First-principles data

Formula	Symmetry	System	Theory	Remark	Theoretical Eg [eV]	measured
ordered In0.5Ga0.5N	R3m, #160	-	HSE06	-	1.18	In0.5Ga0.5N (alloy, wurtzite, P63mc): band gap 1.75 eV (film, 295 K, optical absorption)
LT-TiPtGe	-	-3% biaxial strain in the (110) plane	optB86b-vdW	-	0.71	-
FeBe3	P4/mmm	+1.6% uniaxial strain along [110]	PBEsol	not the ground state	0.00	-
Sr2MgSb2	Cmc2_1, #36	-1.6% uniaxial strain along [001]	PBEsol	-	0.66	-
BeCN2	I-4m2	-	HSE06	-	5.02	-
PtAgCu	I4mm, #107	on the lattice of AuAgCu	r²SCAN	-	0.00	-
Al4AsS3	I4/mmm, #139	+2.4% uniaxial strain along [001]	PBEsol	-	0.00	-
LaInC	P4/nmm, #129	-	PBEsol	-	0.00	-
ordered K0.5Na1.5HOCl	Pm, #6	-	HSE06	-	5.55	-
Fe2CoNiPd4P4	I-42m, #121	+2.25% shear strain between [100] and [001]	HSE06	-	0.00	-
ScAgS2	P3m1	-	SOGGA	-	1.39	-
3R-InCuO2	-	-	evGW@r2SCAN	-	2.07	-
Cu2InGaTe2Se2	P1	-	HSE06	-	1.11	-
ordered Cd0.25Zn0.75Se0.5Te0.5	Cm, #8	+3.6% biaxial strain in the (001) plane	TM	-	0.62	-
RhBr3	C2/m, #12	at 1 GPa	r2SCAN+D3(BJ)	-	1.42	-
CdZn5S5Se	P3m1, #156	-	LAK	-	2.19	-